DFT results

With r²SCAN+rVV10 shifted to the HSE06 gap, we obtain for K3NpPu3Te8 in R-3m a long-wavelength index of refraction of 2.53, an ion-clamped dielectric constant of 6.38, a 589 nm refractive index of 3.06, a long-wavelength birefringence of 0.346, a double refraction for 589 nm light of 0.821 and an E_onset (direct absorption, α = 1/μm) of 1.74 eV.
With r2SCAN, we obtain for Pd4Au in Immm a DOS at EF of 1.26 per eV per atom.
With r2SCAN, we obtain for alpha-silver(II) sulfate in C2/c an elastic tensor component C46 of 2.7 GPa.
Calculations on beta-chromium phosphate with r²SCAN+U yield a largest sphere-integrated spin magnetic moment of 2.41 μ_B and an altermagnetic stabilisation energy, min E_other − min EAM of -0.2 meV per magnetic atom. When CrPO4 (Cmcm) is measured, the ordered moment is 2.55 μB (for Cr, 5 K, powder neutron diffraction).